DFT results

When orthorhombic germanium(II) sulfide (+1.6% uniaxial strain along [001]) is calculated with r2SCAN+rVV10, the V/N is 21 A^3/atom. Experimentally, unstrained GeS (Pnma) has a volume of 20.48 Å³/atom (diffraction).
When scandium orthotantalate (C2/m, No. 12) is calculated with HSE06, the bulk modulus B0 is 179 GPa.
When SrB2SiO6 (R-3) is calculated with r2SCAN, the electron effective mass m* is 1.93 m_e.
We ran PBEsol+DMFT on PtCo2Pd (P4mm) (on the lattice of FeCo2Pd) and found that its theoretical bandgap energy is 0.0 eV.
We ran HSE06 on BaBiNiO₆ (P312, No. 149) (remark: doubtful: the run may have ended in a false, metastable or unconverged electronic or spin state) and found that its electronic density of states near the Fermi level (within about 0.2 eV) is 0.341 states/eV per atom.
We ran r2SCAN+rVV10 on CdZnGeO4 (Pmc21) (remark: doubtful) and found that its hole effective mass (harmonic mean over directions) is 2.456 m_e.
We ran HISS on Co₃NiSc₆Zn₂ (I4mm, No. 107) and found that its electronic density of states near the Fermi level (within about 0.4 eV) is 0.391 states/eV per atom, its spin polarization around the Fermi energy is 38.72 % and its largest local magnetic moment (spin contribution) is 1.730 μB.
When ordered Sc₀.₂₅In₀.₂₅Al₀.₅N (C2/m, No. 12) (+1.6% biaxial strain in the (100) plane, other dimensions held) is calculated with HSE06, the theoretical smallest valence-to-conduction band gap at the same k-point is 3.342 eV.
When Ti2Cr (Cmcm) (at 8 GPa) is calculated with HSE12, the theoretical bandgap energy is 0.0 eV.
When BRu₆Ti₂ (Fm3̄m, No. 225) is calculated with HSE06, the lowest zone-center optical phonon frequency (negative if imaginary) is 76.70 cm⁻¹.
When PtYZr (P4/nmm, No. 129) is calculated with PBEsol, the C33 is 166.9 GPa, the C44 is 24.19 GPa, the isotropically averaged Drude plasma energy is 3.569 eV, the basal-plane Drude plasma energy ħω_p is 3.818 eV, the ωp ∥ c is 3.011 eV and the direction-averaged ρλ is 13.80 10⁻¹⁶ Ω m².
We ran PBEsol on InGa2BSb4 (Pm) and found that its lowest zone-center optical phonon frequency (negative if imaginary) is 27.43 cm⁻¹.
When AsBaMn (P4/nmm, No. 129) is calculated with r2SCAN (remark: doubtful: it relaxed to a cell whose proportions differ from the given one's by over 8%), the V/N is 31 A^3/atom.
We ran AM05 on yttrium hypocarbide electride (remark: doubtful: it includes the strain energy of another functional's geometry) and found that its ΔEf is -0.3 eV per atom.
We ran HSE06 on gallium(II) oxide (Imm2, No. 44) (+0.5% uniaxial strain along [010]) and found that its theoretical bandgap energy is 2.8 eV.
We ran r2SCAN on As₄CdWZn₂ (I4̄2m, No. 121) (remark: without LO-TO splitting) and found that its highest Γ-point phonon frequency is 272 cm⁻¹.
When dimanganese nitride (P6₃/mmc, No. 194) (at 2 GPa) is calculated with HISS, the theoretical bandgap energy is 0.0 eV.
We ran HSE06 on Cd₃NiO₄ (Pmmm, No. 47) and found that its V/N is 12 A^3/atom.
We ran PBEsol on BaF₅Y (P4/mmm, No. 123) (-2.25% biaxial strain in the (001) plane, other dimensions held) (remark: without LO-TO splitting) and found that its highest Γ-point phonon frequency is 443 cm⁻¹.
We ran r2SCAN on Al₂N₅Sb₃ (I4̄m2, No. 119) (on the lattice of In3Al2N5) (remark: without LO-TO splitting) and found that its highest Γ-point phonon frequency is 756 cm⁻¹.
When ordered CsNaS₀.₅Te₀.₅ (P4mm, No. 99) is calculated with r2SCAN, the κl,avg (300 K) is 0.749 W/(m K), the κL (⊥ c, 300 K) is 0.845 W/(m K), the lattice thermal conductivity parallel to c (300 K) is 0.558 W/(m K) and the mean κ_lat of the monoisotopic crystal at room temperature is 0.750 W/(m K).
We ran LDA on CdPbSn₂Te₄ (P2/m, No. 10) (-1.6% uniaxial strain along [001]) and found that its V/N is 30 A^3/atom.
When C₃Ge₂Si₃Sn₄ (P1, No. 1) is calculated with HSE06, the V/N is 20 A^3/atom.
We ran r2SCAN on InPd₅Sb (P4/mmm, No. 123) and found that its ΔEf is -0.5 eV per atom.